Crystal	Space group	Method	Mean atomic volume [Å³/atom]	expt.
In$_{4}$TiO$_{8}$	R3	r2SCAN meta-GGA	12.9	-
Bi$_{8}$Al$_{2}$CrSi$_{9}$O$_{36}$	Pm	r2SCAN meta-GGA	14.1	-
KCuO$_{2}$	Pnma	r²SCAN+U	17.7	KCuO2 (Cmcm): volume 17.33 Å³/atom (diffraction)
BaGe$_{3}$	P6$_{3}$/mmc	r²SCAN+rVV10	25.5	-
LiSrGaO$_{3}$	Cc	r2SCAN meta-GGA	13.5	-
CdSb$_{2}$	I4$_{1}$22	r²SCAN+rVV10	31.5	-
CaYSc2SiAs	P4/nmm	r2SCAN meta-GGA	23.3	-
Ba3Al3TaSi2O14	P321	HSE06 hybrid DFT	13.9	-